ZnCoSe2 (P-4m2)
functional: optB88-vdW
remark: not the ground state
volume: 22.0 A^3/atom

C₂H₁₂Ga₂N₂ (#14)
functional: r2SCAN+D4+SOC
volume: 9.4 A^3/atom

KRuS₃ (#166)
functional: rVV10
volume: 22.7 A^3/atom

Ag₂AuRbSe₂ (#12)
functional: HISS+SOC
volume: 32.4 A^3/atom

Mg₅Se₄SnTe₂ (#25)
functional: DFT-PBEsol
volume: 23.7 A^3/atom

As₂GeS₂Te₂ (#44)
functional: DFT-PBEsol
volume: 23.9 A^3/atom

MgLa2O4 (Cmce)
functional: DFT-PBEsol
volume: 13.5 A^3/atom

AlCoPtTi (#51)
functional: EAM (force field)
volume: 14.7 A^3/atom

AgGa₅ (#140)
functional: PET-OMat-S (machine-learned potential)
volume: 19.4 A^3/atom

Pb2Si3O8 (C2/m)
functional: DFT-r2SCAN
remark: doubtful: it relaxed to a cell whose proportions differ from the given one's by over 8%
volume: 12.8 A^3/atom

BiCu₂ScSe₄ (#121)
functional: MACE-MPA-0 (machine-learned potential)
volume: 26.6 A^3/atom

MgTe (#216), biaxially strained by -0.5% in the (110) plane
functional: BLYP
volume: 35.9 A^3/atom
observed: unstrained MgTe (P63mc): volume 33.00 Å³/atom (diffraction)